First-principles data

At the LAK level, Pd6GeSi2 [P-6] (remark: doubtful: it includes the strain energy of another functional's geometry) shows a formation energy of -0.52 eV/atom. At the PBE level, TiNbO4 [P-421m] shows a magnetic moment of 0.09 μB/atom. According to PBEsol, orthorhombic LaNiAl₂ [Cmmm, No. 65] (biaxially strained by +1.5% in the (001) plane, cell otherwise fixed) has a mean distance to the nearest neighbour of 2.658 Å, a shortest distance from Ni to its first shell of neighbours of 2.450 Å and a longest distance from Ni to its first shell of neighbours of 2.544 Å. At the PBE level, hexagonal Pd₂Na [P6₃/mmc, No. 194] (-1.2% (0001) biaxial strain) shows a lattice constant a of 5.310 Å, a lattice constant c of 17.71 Å, a density of 7.245 g/cm³, a mean distance to the nearest neighbour of 2.807 Å, a shortest distance from Pd to its first shell of neighbours of 2.632 Å and a longest distance from Pd to its first shell of neighbours of 2.715 Å. At the HSE06@PBE level, orthorhombic Mg₃ZnO₄ [Cmmm, No. 65] (under uniaxial strain of -0.8% in the [010] direction) shows a theoretical band gap of 5.01 eV. At the GLLB-SC level, PbCdS2O6 [Pm] (+2% uniaxial strain along [001]) shows a theoretical smallest direct gap of 5.123 eV. According to PBEsol, sinoite (disilicon dinitride oxide) (+2.4% (010) biaxial strain) has a longest distance from O to its first shell of neighbours of 1.647 Å and a strain normal to the (010) plane of -1.202 %. According to PBE+D3(BJ), trigonal In₈Te₂Se₃S₃ [P3m1, No. 156] (under uniaxial strain of +1.6% in the [1-100] direction) has a lattice constant a of 4.097 Å, a lattice constant c of 33.24 Å, a density of 5.231 g/cm³, a mean distance to the nearest neighbour of 2.667 Å, a shortest distance from Se to its first shell of neighbours of 2.667 Å and a longest distance from Se to its first shell of neighbours of 2.680 Å. At the PBE+D3(BJ) level, orthorhombic Mg₂Zn₃O₅ [Imm2, No. 44] shows an electron effective mass of 0.25 m_e. According to SCAN, Ruddlesden-Popper strontium orthotitanate has a theoretical band gap of 2.42 eV. As measured, it has a band gap of 3.33 eV (Ruddlesden-Popper n=1 layered perovskite, tetragonal, powder, UV-Vis diffuse reflectance). According to SevenNet-l3i5 (machine-learned potential), trigonal Zn₂SeTe [P3m1, No. 156] (remark: without LO-TO splitting) has a highest zone-center phonon of 192 cm-1. According to r²SCAN, a sheet of Ga3P2N has a mean in-plane Young's modulus of the sheet of 79.94 N/m. At the PBE level, a 2D form of hafnium disulfide (at the lattice parameters of HfSe₂) shows an electron affinity of 4.96 eV. According to MACE-MPA-0 (machine-learned potential), WMo2N3 [P-6m2] has an elastic constant C44 of 205.0 GPa, a Poisson's ratio (Hill average) of 0.288, a longitudinal speed of sound in a polycrystal of 7.903 km/s, a transverse speed of sound in a polycrystal of 4.311 km/s and an elastic Debye temperature of 665.6 K. According to PBE, orthorhombic MgZn₂O₃ [Imm2, No. 44] (at 10 GPa) has a theoretical band gap of 1.58 eV. Measurements on MgZn2O3 (alloy, P63mc) find a band gap of 3.99 eV (film, optical transmission). At the MACE-MPA-0 (machine-learned potential) level, beta-gallium nitride (under uniaxial strain of +0.5% in the [111] direction) shows a lowest optical phonon at the zone centre (negative if imaginary) of 493.4 cm⁻¹. According to rev-vdW-DF2, rhombohedral Sn₃CdO₄ [R3m, No. 160] (at 1 GPa) has a lattice constant a of 3.799 Å, a lattice constant c of 34.14 Å, a density of 6.218 g/cm³, a mean distance to the nearest neighbour of 2.200 Å and a mean distance from the Cd site to its 4 nearest neighbours of 2.269 Å. According to r²SCAN, tetragonal InGa₂AsSb₂ [I-4m2, No. 119] has a lattice constant a of 4.327 Å, a lattice constant c of 18.43 Å, a density of 5.513 g/cm³, a mean distance to the nearest neighbour of 2.617 Å, a shortest distance from In to its first shell of neighbours of 2.784 Å and a longest distance from In to its first shell of neighbours of 2.784 Å. According to PET-OMAD-S (machine-learned potential), monoclinic CsRbTiBr₃I₃ [C2, No. 5] has a lowest optical phonon at the zone centre (negative if imaginary) of 11.80 cm⁻¹. At the r²SCAN level, FeSi-type ruthenium monosilicide [P2₁3, No. 198] shows a shear modulus (Hill average) of 112.5 GPa, a Young's modulus (Hill average) of 288.9 GPa, an elastic constant C11 of 322.9 GPa, an elastic constant C12 of 173.4 GPa and an elastic constant C44 of 147.9 GPa. According to r²SCAN, a 2D form of TiPtSe₂Te₂ (uniaxial Δa/a_0 = +2%, with a the shortest lattice vector) has a transverse strain in the plane of -0.362 %. At the PET-OMat-S (machine-learned potential) level, orthorhombic PtNi₅Si₃ [Amm2, No. 38] (+2.4% (001) biaxial strain) (remark: doubtful: it relaxed to a cell whose proportions differ from the given one's by over 8%) shows a volume of 12.3 Å³/atom. According to rigid-ion Morse (force field), rhombohedral Co₂CrFe₃O₈ [R-3m, No. 166] (-0.75% (0001) biaxial strain) has an energy relative to the unstrained cell of 1.212 meV/atom and a mean in-plane stress, positive in tension of -2.521 GPa. At the WC level, ZnO [F-43m] (remark: without LO-TO splitting) shows a highest zone-center phonon of 386 cm-1. Measurements on ZnO (P63mc) find a highest zone-centre phonon of 551.7 cm⁻¹ (single crystal, 10 K, inelastic neutron scattering).